{"compound": "Ge2Sc2Te5", "space_group": "P-3m1", "system": "+0.5% isotropic strain within the (11-20) plane", "method": "rev-vdW-DF2", "volume [Å³ per atom]": 28.7}
{"compound": "rocksalt NTi", "space_group": "Fm-3m", "system": "+0.75% isotropic strain within the (001) plane", "method": "MEAM (force field)", "volume [Å³ per atom]": 9.6, "experiment": "unstrained NTi (Fm-3m): volume 9.51 Å³/atom (diffraction)"}
{"compound": "Ba2Co6P5", "space_group": "I4/mmm", "method": "PBE", "volume [Å³ per atom]": 16.2}
{"compound": "tetragonal HfO2", "method": "PBE", "volume [Å³ per atom]": 11.2, "experiment": "HfO2 (P21/c): volume 11.53 Å³/atom (diffraction)"}
{"compound": "Ge2HfNbO8", "space_group": "P-4m2", "system": "at a pressure of 1.5 GPa", "method": "MACE-MPA-0 (machine-learned potential)", "volume [Å³ per atom]": 10.6}
{"compound": "Fe3Y", "space_group": "R-3m", "method": "CHGNet 0.3.0 (machine-learned potential)", "volume [Å³ per atom]": 15.3}
{"compound": "Ga3AlN2As2", "space_group": "Cmm2", "system": "-2% biaxial strain in the (001) plane", "method": "PBE+D3", "volume [Å³ per atom]": 16.3}
{"compound": "As2Cd", "space_group": "I4122", "system": "-1% isotropic strain within the (001) plane", "method": "r2SCAN", "volume [Å³ per atom]": 25.1}
{"compound": "As2BaCoFe", "space_group": "I-4m2", "system": "-2% isotropic strain within the (001) plane", "method": "MACE-MPA-0 (machine-learned potential)", "volume [Å³ per atom]": 19.5}
{"compound": "cubic HfO3Pb", "space_group": "Pm-3m", "system": "pressure 4 GPa, Pm-3m symmetry before optimization", "method": "PBEsol", "volume [Å³ per atom]": 13.6, "experiment": "HfO3Pb (Pbam) at ambient pressure: volume 14.10 Å³/atom (100 K, diffraction)"}
{"compound": "BiLiO2", "space_group": "P4mm", "system": "+4.5% isotropic strain within the (100) plane", "method": "r2SCAN+D4", "volume [Å³ per atom]": 14.5, "experiment": "unstrained BiLiO2 (Ibam): volume 14.51 Å³/atom (diffraction)"}
{"compound": "B2 AlNi", "space_group": "Pm-3m", "method": "PBE+SOC", "volume [Å³ per atom]": 12.1, "experiment": "volume 11.96 Å³/atom (diffraction)"}
{"compound": "HKO6V2", "space_group": "R3", "method": "PBEsol", "volume [Å³ per atom]": 12.4}
{"compound": "AlHfN3Ti3", "space_group": "P-6m2", "method": "PBEsol", "volume [Å³ per atom]": 11.7}
{"compound": "ScNiP", "space_group": "F-43m", "method": "r2SCAN", "volume [Å³ per atom]": 15.1}
{"compound": "Pb2BiNbO6", "space_group": "Pmm2", "method": "rev-vdW-DF2", "volume [Å³ per atom]": 17.0}